First-principles data

At the HSE03 level, tungsten triselenide (P-421m) shows a calculated band gap Eg of 0.00 eV. According to DFT-PBE, Al2NP (P3m1) (at 6 GPa) has a calculated band gap Eg of 0.00 eV. According to hybrid DFT (HSE06), a free-standing 2D crystal of copper monotelluride has a calculated band gap Eg of 0.00 eV. At the LDA (VWN) level, a sheet of PbSnSe3 shows a calculated band gap Eg of 0.00 eV. At the HSE06@PBE level, PWO (I41/amd) shows a calculated band gap Eg of 5.06 eV. Measurements on PbWO4 (scheelite, I41/a) find a band gap of 3.9 eV. At the hybrid DFT (HSE06) level, niobium iron antimonide half-Heusler shows a calculated band gap Eg of 1.23 eV. In the lab, it shows a band gap of 0.41 eV (room-temperature FTIR reflectance). According to BLYP, TiZrSc4Ba2O12 (Pm) has a calculated band gap Eg of 2.58 eV. At the DFT-PBEsol level, LiNaS2 (P3m1) shows a calculated band gap Eg of 1.14 eV. According to DFT-PBE, CdYRbN2 (P-4m2) has a calculated band gap Eg of 0.22 eV. At the DFT-PBEsol level, NiFe3B2 (Fmm2) shows a calculated band gap Eg of 0.00 eV. According to HSE03, CuPt-ordered AlGaAs2 (-1.5% uniaxial strain along [0001]) has a calculated band gap Eg of 1.56 eV. According to DFT-PBEsol, alpha-PbO2-type germania has a calculated band gap Eg of 1.25 eV. When GeO2 (rutile, P42/mnm) is measured, the band gap is 4.68 eV. At the DFT-PBEsol level, HfCdMgGeO6 (R3) shows a calculated band gap Eg of 2.99 eV. According to HSE06@PBE, SnGeSiO6 (P2) has a calculated band gap Eg of 4.81 eV. At the DFT-PBE level, hexagonal Na3P (P63/mmc) shows a calculated band gap Eg of 0.42 eV. According to HSE06@PBE, PdSe2O5 (C2/c) (-2% biaxial strain in the (010) plane) has a calculated band gap Eg of 2.43 eV. At the HSE06@PBE level, B6N5As (R32) (at 3 GPa) shows a calculated band gap Eg of 2.32 eV. At the r2SCAN+rVV10 level, Li2MnCoP2 (P-4m2) (+1% biaxial strain in the (001) plane, other dimensions held) shows a calculated band gap Eg of 0.00 eV. According to DFT (r2SCAN), magnesium sulfide (P3m1) (+2% biaxial strain in the (0001) plane) has a calculated band gap Eg of 3.85 eV. According to GW (G₀W₀@PBE), NaCl-type silver iodide has a calculated band gap Eg of 1.60 eV. As measured, AgI (P63mc) has a band gap of 2.8 eV. According to hybrid DFT (HSE06), wurtzite cadmium telluride has a calculated band gap Eg of 1.40 eV. Measurements on CdTe (P63mc) find a band gap of 1.47 eV (film, UV-Vis absorption). According to DFT (r2SCAN), GaAl3N4 (Cm) (+1% biaxial strain in the (001) plane) has a calculated band gap Eg of 3.95 eV. Measurements on Al0.75Ga0.25N (alloy, wurtzite, P63mc) find a band gap of 5.25 eV (film, 300 K, deep-UV photoluminescence). At the hybrid DFT (HSE06) level, a free-standing 2D crystal of zinc oxide shows a calculated band gap Eg of 2.25 eV. According to RPBE+U, TiNiNa2O4 (P2/m) (+0.75% biaxial strain in the (100) plane) has a calculated band gap Eg of 2.29 eV.